At the r2SCAN level, Mo1 Na4 O8 W1 in F4̄3m (+2.4% uniaxial strain parallel to [110]) (remark: doubtful) shows a mean electron effective mass of 7.98 m_e. At the PET-OMAD-S (machine-learned potential) level, Hg1 Mg3 O4 in Cmmm (biaxially strained by -2.25% in the (100) plane, cell otherwise fixed) shows an energy relative to the unstrained cell of 11.92 meV/atom and a mean in-plane stress, positive in tension of -8.276 GPa. In experiments on unstrained CdS (P63mc), the static permittivity is 8.9 (300 K). According to PBEsol, wurtzite CdS (+1% uniaxial strain parallel to [112̄0]) (remark: doubtful) has a static dielectric constant of 9.6. According to PBE, TiTaNbSi3 in I4mm has a volume of 16.9 Å³/atom. At the PBE level, F1 Sc1 Te3 Zn2 in P6̄m2 (remark: doubtful: it includes the strain energy of another functional's geometry) shows a formation energy of -0.99 eV/atom. According to PBEsol, zinc-blende TaC (+2.25% [001]/[110] shear strain) (remark: without LO-TO splitting) has a highest zone-center phonon frequency of 637 cm-1. Measurements on CrN (Fm-3m) find a highest zone-centre phonon of 403 cm⁻¹ (film, 300 K, far-infrared ellipsometry). At the PET-OMat-S (machine-learned potential) level, cubic CrN (remark: not the ground state; without LO-TO splitting) shows a highest zone-center phonon frequency of 188 cm-1. According to HSE06+D3(BJ), Hf1 O8 Ti2 Zr1 in Pm (+1.5% uniaxial strain parallel to [010]) has a calculated band gap of 4.20 eV. According to MACE-MPA-0 (machine-learned potential), La2ScInO6 in P21/c (-1.2% biaxial strain in the (001) plane) has an energy relative to the unstrained cell of 3.143 meV/atom and a mean in-plane stress, positive in tension of -3.020 GPa. At the PBEsol level, Ag1 Cu4 Pt1 in Pm (biaxially strained by +0.5% in the (001) plane) shows a volume of 13.0 Å³/atom. According to PET-OMat-S+D3(BJ) (machine-learned potential), K1 P1 Zn1 in P6₃/mmc (biaxially strained by +2% in the (0001) plane) has an energy relative to the unstrained cell of 8.787 meV/atom and a mean in-plane stress, positive in tension of 2.805 GPa. At the LDA level, brucite-type MnH₂O₂ (remark: not the ground state) shows a mean electron effective mass of 0.38 m_e. At the PBE level, B2 Cr1 Ir2 V1 in P6̄2m shows a net magnetic moment of 0.00 μB/atom. At the SCAN level, Al1 Ga1 O6 Sc2 in P6̄m2 (-2.25% uniaxial strain parallel to [11̄00]) shows a hole mass (harmonic mean over directions) of 1.215 m_e. According to LDA, Hf3ZrO8 in C2/m has a mean electron effective mass of 0.75 m_e. In experiments on unstrained HfO2 (phase not stated), the static permittivity is 25 (298 K). At the PBE level, rutile HfO2 in P42/mnm (-2% biaxial strain in the (001) plane) shows a static dielectric constant of 27.1.